Calculated properties

Compound  Symmetry  Case  Theory  Remark  Result  experimental value
LiVSeS₂  Cm, No. 8  -  HSE06  -  lattice parameter a 12.62 Å; cell parameter along the b axis 3.731 Å; c-axis lattice parameter 5.667 Å; calculated density 2.814 g/cm3; mean nearest-neighbour distance 2.201 Å; mean Se NN distance 2.165 Å  -
TiV2N  P4/nmm  -  r²SCAN  -  lattice parameter a 3.022 Å; c-axis lattice parameter 10.18 Å; calculated density 5.850 g/cm3; mean nearest-neighbour distance 2.117 Å  -
Pb₅SSe₄  I4/mmm, No. 139  -  r²SCAN  -  lattice parameter a 4.342 Å; c-axis lattice parameter 30.68 Å; calculated density 7.945 g/cm3; mean nearest-neighbour distance 3.041 Å  -
Ge₃Si  P-3m1, No. 164  -  r²SCAN  -  lattice parameter a 3.959 Å; c-axis lattice parameter 12.98 Å; calculated density 4.634 g/cm3; mean nearest-neighbour distance 2.408 Å  -
LiHSe  Cc, No. 9  +0.8% uniaxial strain along [001]  HSE06  -  lattice parameter a 5.856 Å; cell parameter along the b axis 5.857 Å; c-axis lattice parameter 6.447 Å; calculated density 2.615 g/cm3; mean nearest-neighbour distance 1.850 Å; smallest first-neighbour distance of hydrogen 1.468 Å  -
WRuNi₂  I-4m2, No. 119  -  r²SCAN  -  lattice parameter a 3.700 Å; c-axis lattice parameter 7.340 Å; calculated density 13.30 g/cm3; mean nearest-neighbour distance 2.606 Å  -
AgCNS  Pnnm  -  HSE06  -  lattice parameter a 7.162 Å; cell parameter along the b axis 11.41 Å; c-axis lattice parameter 4.253 Å; calculated density 3.171 g/cm3; mean nearest-neighbour distance 1.544 Å  a = 7.043, b = 11.219, c = 4.083 Å (diffraction, on the paper's own axes); AgCNS (C2/c): density 3.746 g/cm³
CdRhF6  R-3  -  r²SCAN  -  lattice parameter a 5.125 Å; c-axis lattice parameter 14.45 Å; calculated density 4.993 g/cm3; mean nearest-neighbour distance 1.956 Å  -
Ti₃Fe₂Zn  P4/mmm, No. 123  at 2.5 GPa  r²SCAN  -  lattice parameter a 2.951 Å; c-axis lattice parameter 9.173 Å; calculated density 6.667 g/cm3; mean nearest-neighbour distance 2.560 Å; smallest first-neighbour distance of titanium 2.532 Å; first-shell Ti bond distance (max.) 2.951 Å  -
Ge₂SiC  Pmm2, No. 25  +3% biaxial strain in the (001) plane  r²SCAN  doubtful: the k-mesh, or the interpolation on it, may be too coarse  lattice parameter a 3.294 Å; cell parameter along the b axis 3.879 Å; c-axis lattice parameter 5.162 Å; calculated density 4.667 g/cm3; mean nearest-neighbour distance 2.097 Å; smallest first-neighbour distance of silicon 1.927 Å  -
Ga4BP4Sb  R3m  at 12 GPa  r²SCAN  -  lattice parameter a 3.664 Å; c-axis lattice parameter 46.14 Å; calculated density 4.971 g/cm3; mean nearest-neighbour distance 2.234 Å; smallest first-neighbour distance of gallium 2.233 Å; first-shell Ga bond distance (max.) 2.448 Å  -
HfZr2Ru3  P4/mmm  -4.5% uniaxial strain along [001]  r²SCAN  -  lattice parameter a 3.282 Å; c-axis lattice parameter 9.314 Å; calculated density 10.99 g/cm3; mean nearest-neighbour distance 2.789 Å; smallest first-neighbour distance of hafnium 2.784 Å; first-shell Hf bond distance (max.) 2.784 Å  -